First-principles data

URu₂B₂C in I4/mmm, No. 139
functional: DFT-r2SCAN
maximum magnetic moment on an individual atom: 1.86 μ_B
volume magnetization μ0M: 0.20 T
magnitude of the spin polarisation of the Fermi-level density of states: 37 %
E(lowest non-FM order) − E(FM): 44 meV per magnetic atom

tetraphosphorus heptoxide in P1, No. 1
functional: DFT-HSE06
total (electronic + ionic) dielectric constant: 5

zirconyl sulfate in Cmcm, No. 63
functional: r2SCAN+D4
density ρ: 2.95 g/cm3

cesium zinc tin selenide (Cs₂ZnSnSe₄) in I4̄2m, No. 121
functional: DFT-r2SCAN
density ρ: 4.86 g/cm3
energy of cohesion: 3.03 eV per atom

thallium copper selenide (TlCu₂Se₂) in I4/mmm, No. 139
functional: r2SCAN+rVV10
formation energy from the elements: -0.3 eV per atom
experiment: formation enthalpy -118.6 kJ/mol (298 K, EMF of cells with a Cu+ solid electrolyte)

RbB₂F₇ in Pc, No. 7
functional: r2SCAN+rVV10
density ρ: 2.85 g/cm3
energy relative to the most stable decomposition products: 4 meV atom⁻¹
energy of cohesion: 5.14 eV per atom

TlPbTe₂Cl₂ in P2₁/m, No. 11
functional: r2SCAN+rVV10
density ρ: 6.87 g/cm3
energy relative to the most stable decomposition products: 30 meV atom⁻¹
energy of cohesion: 3.01 eV per atom
density of states at the Fermi level: 0.13 per eV per atom

rubidium copper scandium bromide (Rb₂CuScBr₆) in Fm3̄m, No. 225
functional: DFT-r2SCAN
total magnetic moment per atom: 0.0 μ_B/atom